## Co3Ag4Cu5 [P3m1]
r²SCAN results
formation enthalpy: 0.19 eV per atom

## In6O3N2 [C2/m]
vdW-DF3-opt2 results
electronic density of states near the Fermi level (within about 0.4 eV): 0.260 states/eV per atom

## L12 titanium trialuminide [Pm-3m], +0.75% equibiaxial strain in (001)
MACE-MPA-0 (machine-learned potential) results
mean atomic volume: 15.7 A^3/atom

## TiMo3W2PtIr [Pm]
HSE results
calculated band gap: 0.00 eV

## Ca2SnO4 (calcium orthostannate) [Pbam], +3% equibiaxial strain in (100)
sX-LDA results
calculated band gap: 3.91 eV
measured: unstrained Ca2SnO4 (Pbam): band gap = 5.05 eV

## NaBaAgHfS4 [P-42c]
GGA-PBEsol results
calculated band gap: 1.47 eV

## rock-salt indium phosphide [Fm-3m]
rSCAN results
mean atomic volume: 20.6 A^3/atom
measured: InP (F-43m): volume = 25.27 Å³/atom (diffraction)

## Co2Ir6Ni [Fmmm], same cell size and shape as Co2Pt6Ni
r²SCAN results
net spin moment: 0.53 μ_B/atom

## PbTaNbV2O11 [R3m]
GGA-PBEsol results
m_h* (harmonic average over directions): 1.836 m0

## Pd2Te3 [R-3m]
r2SCAN+D3(BJ) results
remark: doubtful
electronic density of states near the Fermi level (within about 0.2 eV): 0.373 states/eV per atom

## Pb5CdSeTe5 [P3m1]
LAK results
remark: doubtful: it includes the strain energy of another functional's geometry
formation enthalpy: -0.47 eV per atom

## BaSrRu2O6 [Imm2]
GGA-PBEsol results
mean atomic volume: 12.3 A^3/atom

## CO2 [P42/mnm], started as P42/mnm
rVV10 results
remark: doubtful: two programs disagree under rVV10
mean atomic volume: 14.0 A^3/atom
measured: CO2 (Pa-3): volume = 14.82 Å³/atom (150 K, diffraction)

## UNi5 [F-43m], +1% equibiaxial strain in (001)
r2SCAN+SOC results
strain energy E_s: 2.124 meV atom⁻¹
mean in-plane stress (negative in compression): 2.700 GPa

## Mn3Fe2Co2 [Fmmm], uniaxial strain ε = +1.6% along [001]
GGA-PBEsol results
net spin moment: 1.51 μ_B/atom

## LiCuGeSe3 [P1]
BEEF-vdW results
calculated minimum direct band gap: 0.374 eV